[r²SCAN] orthorhombic SrSnAs (space group Cmcm) (remark: doubtful): electronic density of states near the Fermi level (within about 0.2 eV) = 0.337 states/eV per atom
[HSE] Ta2CN (space group Amm2): volume = 11.7 Å³ per atom
[r²SCAN] 4H-SiC (space group P63mc), -1.2% biaxial strain in the (0001) plane: elastic strain energy = 6.072 meV atom⁻¹, half-trace of the in-plane stress tensor (compression negative) = -7.931 GPa
[HSE] tetragonal Tl₂SbBi (space group I4̄2d) (remark: doubtful: it includes the strain energy of another functional's geometry): E_form = 0.12 eV/atom
[r2SCAN+rVV10] fluorite-type PtSn₂: electronic density of states near the Fermi level (within about 0.2 eV) = 0.313 states/eV per atom, mean Fermi speed = 9.295 10⁵ m/s, directionally averaged bare plasma frequency = 5.886 eV, (ρλ)_avg over directions = 14.67 10⁻¹⁶ Ω m²
[HISS+SOC] TaNb3AsN3 (space group Pmm2): computed VBM–CBM gap = 0.00 eV
[PET-OMAD-S (machine-learned potential)] galena (lead monosulfide), biaxially strained by +1% in the (111) plane (remark: without LO-TO splitting): highest Γ-point phonon frequency = 72 1/cm; vs expt.: unstrained PbS (Fm-3m): highest zone-centre phonon 65 cm⁻¹ (at 300 K)
[AM05] orthorhombic W₂Al₂S₇O (space group Imm2): volume = 17.8 Å³ per atom
[HSE] Sr2IrCu (space group R3m): lowest Γ-point phonon frequency excluding acoustic modes (imaginary reported as negative) = 80.32 1/cm
[r²SCAN] orthorhombic NbPt (space group Pmma) (remark: without LO-TO splitting): highest Γ-point phonon frequency = 208 1/cm
[r²SCAN] FeB-type zirconium monosilicide: E_form = -0.99 eV/atom; vs expt.: formation enthalpy -37 kcal/mol (FeB type, 298 K)
[r2SCAN+rVV10] monoclinic Na₂NiZnO₄ (space group P2/m), +2.4% [100] uniaxial strain: volume = 10.1 Å³ per atom
[r²SCAN] monoclinic SnSe₂O₆ (space group P2₁/c), biaxially strained by -2.4% in the (100) plane: lowest Γ-point phonon frequency excluding acoustic modes (imaginary reported as negative) = 31.42 1/cm
[GFN1-xTB (tight binding)] tetragonal B₂AsN (space group P4̄m2), biaxially strained by +0.5% in the (001) plane: elastic strain energy = 0.627 meV atom⁻¹, half-trace of the in-plane stress tensor (compression negative) = 2.123 GPa
[MS0] Fe2NiRu5 (space group I4/mmm): electronic density of states near the Fermi level (within about 0.2 eV) = 1.103 states/eV per atom
[r²SCAN] hexagonal Cd₃SeTe₂ (space group P6₃mc): lowest Γ-point phonon frequency excluding acoustic modes (imaginary reported as negative) = 18.73 1/cm, average lattice thermal conductivity at 300 K = 3.947 W m-1 K-1, lattice thermal conductivity perpendicular to the c axis at 300 K = 4.116 W m-1 K-1, κ_L along the c axis at 300 K = 3.611 W m-1 K-1, average κ_L at 300 K (isotopically pure) = 4.000 W m-1 K-1
[rVV10] Zr3TiP2Se4 (space group Pm): volume = 22.1 Å³ per atom
[HSE] triclinic Ba₄Bi₃SbO₁₀ (space group P1): volume = 18.9 Å³ per atom
[r2SCAN+rVV10] rhombohedral aluminium monosulfide (space group R3̄m): lowest Γ-point phonon frequency excluding acoustic modes (imaginary reported as negative) = 92.28 1/cm, average lattice thermal conductivity at 300 K = 30.47 W m-1 K-1, lattice thermal conductivity perpendicular to the c axis at 300 K = 44.60 W m-1 K-1, κ_L along the c axis at 300 K = 2.225 W m-1 K-1, average κ_L at 300 K (isotopically pure) = 30.95 W m-1 K-1
[DD-RSH-CAM] SO3 (space group P21/c), +4.5% shear strain between [001] and [010]: computed E_g^dir = 11.00 eV
[GGA-PBEsol] Ta3Cr5 (space group P4/mmm): electronic density of states near the Fermi level (within about 0.2 eV) = 0.612 states/eV per atom, Hill-averaged shear modulus G_H = 85.41 GPa, modulus of elasticity (Hill average) = 229.4 GPa, elastic stiffness constant C11 = 425.6 GPa, elastic stiffness constant C12 = 147.3 GPa, elastic stiffness constant C13 = 162.0 GPa
[DD-RSH-CAM] CdInAlTe4 (space group I-4): computed E_g^dir = 2.167 eV
[GGA-PBEsol] orthorhombic Ca₂AgZn₂ (space group Immm): lowest Γ-point phonon frequency excluding acoustic modes (imaginary reported as negative) = 73.94 1/cm, EPC constant λ = 0.340, 300 K electron mean free path = 8.674 nm
[MACE-MPA-0 (machine-learned potential)] tetragonal Cs₄TlBr₅ (space group I4), biaxially strained by +0.5% in the (001) plane: volume = 48.2 Å³ per atom